PET-OMat-S (machine-learned potential) predicts that C in Fd-3m has a mean atomic volume of 6 Å³/atom. When C (Fd-3m) is measured, the volume is 5.67 Å³/atom (323 K, diffraction).
PET-OMat-S (machine-learned potential) predicts that Sc4Zr2Al2ON in I4/mmm (on the lattice of Sc4Zr2In2ON) (remark: without LO-TO splitting) has a maximum zone-center phonon frequency (no LO-TO splitting) of 496 1/cm.
MS1 predicts that CuPdAu7 in #149 has an E_form of 0.0 eV/atom.
DD-RSH-CAM predicts that MgSnAsP in #24 (fixed MgGeAsP cell) has a calculated energy gap of 1.8 eV.
PET-OMat-S+D3(BJ) (machine-learned potential) gives ZnHg3S3Te in Pmn21 a frequency of the lowest Γ-point optical mode (negative values denote imaginary frequencies) of 14.92 1/cm.
DFT (PBEsol) gives LiAgIn2Se4 in I-4 a mean atomic volume of 27 Å³/atom.
SevenNet-0 (machine-learned potential) gives Pb2SnSe2Te in P-3m1 (+3% biaxial strain in the (10-10) plane) a mean atomic volume of 32 Å³/atom.
HISS gives NiB (nickel monoboride) in #141 a calculated energy gap of 0.0 eV. Measurements on NiB (Cmcm) find a band gap of 0 eV (metallic, no gap).